Task: estimate the r2SCAN+rVV10 result for BTa4Te8 in Pbam.
Answer: spin polarization of the current (negative for minority spin) 0.00 %, √⟨v_F²⟩ 3.65 10⁵ m/s, minimum plasma frequency over all directions 0.78 eV, resistivity–mean free path product 61.2 10⁻¹⁶ Ω m², resistivity × electron MFP, best axis 26.6 10⁻¹⁶ Ω m² and ρ_0λ along the worst transport axis 216.3 10⁻¹⁶ Ω m²

Task: estimate the HSE06+D3 result for Ge3Te4 in R-3m (remark: without scattering by electrons; metallic, and in good metals electrons carry most of the heat; the lattice part leaves out scattering by electrons, so may be too high).
Answer: Wiedemann–Franz estimate of the electron thermal conductivity in r2SCAN at 300 K 10.00 W/mK, aa component of the lattice thermal conductivity tensor at 300 K (phonon Boltzmann equation, DFT-HSE06) 3.30 W/mK, κ_lat along the b axis at 300 K from the phonon Boltzmann equation in HSE06 3.30 W/mK, κ_L,c (300 K, BTE, HSE06) 1.37 W/mK, largest eigenvalue of the κ_l tensor at 300 K (HSE06 + BTE) 3.30 W/mK and average isotopically pure lattice thermal conductivity at 300 K (BTE, HSE06) 2.70 W/mK

Q: What does DFT (r2SCAN) give for β-Mn-type Al2CMo3(110) surface?
A: The surface energy per unit area is 2.23 J m-2.

Task: estimate the hybrid DFT (HSE06) result for Ca2BiMnO6 in Cmc21 (remark: without scattering by spins).
Answer: aa component of the lattice thermal conductivity tensor at 300 K (phonon Boltzmann equation, DFT-HSE06) 1.84 W/mK, κ_lat along the b axis at 300 K from the phonon Boltzmann equation in HSE06 0.90 W/mK, κ_L,c (300 K, BTE, HSE06) 2.89 W/mK, average isotopically pure lattice thermal conductivity at 300 K (BTE, HSE06) 1.88 W/mK and largest eigenvalue of the κ_l tensor at 300 K (HSE06 + BTE) 2.89 W/mK

Q: What does HSE06 with spin-orbit coupling where it matters, over all directions give for BaS2Sn in P2_1/c?
A: The electron band mass is 0.63 mₑ.

Measurements on Na2Ti6O13 (C2/m) find a formation enthalpy of -6320 kJ/mol (powder, 298.15 K, hydrofluoric acid solution calorimetry).
Q: What does DFT (r2SCAN) give for Na2Ti6O13 in C2/m?
A: The formation energy from the elements is -3.16 eV/atom.

Q: What does DFT (r2SCAN) give for Mg2O6SbSc in R3?
A: The mass density is 4.71 g/cm^3, the energy above the lowest-energy combination of other phases is -4 meV/atom and the E_coh per atom is 5.45 eV/atom.

Q: What does DFT (PBEsol) give for the (010) surface of SrNiIn4 in Cmcm (no spin)?
A: The surface energy per unit area is 0.84 J m-2.

Q: What does anisotropic Eliashberg theory in r2SCAN give for BeSc2Si3 in Fmmm?
A: The anisotropic Migdal–Eliashberg critical temperature T_c (r²SCAN, SOC-corrected where applicable) is 0.0 K.

Q: What does r2SCAN+rVV10 with the gap of HSE06, with independent particles give for half-Heusler PdSnZr?
A: The k_film(193 nm) is 2.62 and the film n at 193 nm is 1.81.

Q: What does DD-r2SCANH with spin-orbit coupling give for CdO2Rb2 in Pbcn?
A: The DD-r2SCANH minimum direct gap minus fundamental gap is 0.03 eV.

Q: What does r2SCAN+rVV10 give for La4SnTe3 in I4/mmm?
A: The formation energy from the elements is -1.67 eV/atom.

Q: What does hybrid DFT (HSE06) give for CaN6 in Fddd (wavelength: 589)?
A: The real part of the complex refractive index at 589 nm from HSE06 bands is 1.91 and the birefringence Δn (λ = 589 nm, HSE06 bands) is 0.687.

Task: estimate the a learned potential, quasi-harmonic to first order, on a structure that the potential relaxed and DFT didn't result for C5HfZr4 in I4/m.
Answer: average linear thermal expansion coefficient at 300 K (machine-learning potential) 5.3 10⁻⁶/K, average coefficient of linear thermal expansion between 300 and 1000 K from a machine-learned interatomic potential 6.3 10⁻⁶/K, Grüneisen γ (300 K, ML potential) 1.55, thermal pressure coefficient at 300 K from a machine-learning potential 3.74 MPa/K, linear thermal expansion coefficient along the a axis at 300 K from a machine-learning potential 5.3 10⁻⁶/K and linear thermal expansivity parallel to b at T = 300 K (machine-learned force field) 5.3 10⁻⁶/K

Task: estimate the hybrid DFT (HSE06) result for CsLi6NbO6 in R-3m.
Answer: formation energy from the elements -2.17 eV/atom

Q: What does HSE06+D3 give for HPSr in R3m?
A: The highest Γ-point phonon frequency without LO–TO splitting (HSE06) is 2231 cm^-1, the absolute Raman efficiency of the dominant line above 50 cm⁻¹ at the HSE06 level is 2848.8 10⁻⁹ per cm and steradian, the fraction of the total integrated Raman intensity in the strongest peak (HSE06) is 79 %, the sum of HSE06 scattering efficiencies of all Raman peaks above 50 cm⁻¹ excluding longitudinal optical phonons is 3604.3 10⁻⁹ per cm and steradian and the position of the strongest Raman peak (HSE06) is 2231 cm^-1.

Task: estimate the r2SCAN+U result for F4NaTi in Pbcn.
Answer: maximum on-site magnetic moment 0.69 Bohr magnetons, saturation magnetisation μ_0M_s 0.00 T and energy change from FM to the most stable non-FM ordering -6 meV per magnetic atom

Q: What does HSE06, intrinsic part, bands filled at 300 K give for Al12Pd7Y2 in P-6?
A: The intrinsic spin Hall conductivity calculated with HSE06 is 8 ħ/e S/cm and the HSE06 spin Hall conductivity with spin polarization parallel to the spin current is 366 ħ/e S/cm.

Task: estimate the DFT (r2SCAN) result for FeSi-type CrSi(100) surface.
Answer: surface energy per unit area 1.91 J m-2

Q: What does DFT (r2SCAN) give for NiScSi in Pnma?
A: The phonon-limited resistivity at 300 K along the most conductive direction (r2SCAN, with any spin-orbit correction) is 20.07 uOhm cm.

Task: estimate the r2SCAN, from the Fermi surface result for ZrAl4C4 in P-3m1.
Answer: directionally averaged Drude plasma energy 0.72 eV

Task: estimate the hybrid DFT (HSE06) result for Al3C3Lu in P6_3/mmc.
Answer: computed lowest direct bandgap 2.00 eV, mass density 5.72 g/cm^3 and energy above the lowest-energy combination of other phases -89 meV/atom

Task: estimate the Boltzmann equation in PBEsol result for Ga4GeSb2Te in I-42m (temperature: 300) (remark: without scattering by electrons).
Answer: average lattice thermal conductivity at 300 K from the Boltzmann transport equation (PBEsol) 11.82 W/mK, phonon thermal conductivity κ_ph in the direction where it is lowest, from the Boltzmann equation with the PBEsol functional at 300 K 11.33 W/mK and κ_L,max/κ_L,min at 300 K from the PBEsol phonon BTE 1.07

Task: estimate the DFT (r2SCAN) result for HfO4Sn in Cmmm.
Answer: mass density 8.09 g/cm^3, energy above the lowest-energy combination of other phases 26 meV/atom and E_coh per atom 6.31 eV/atom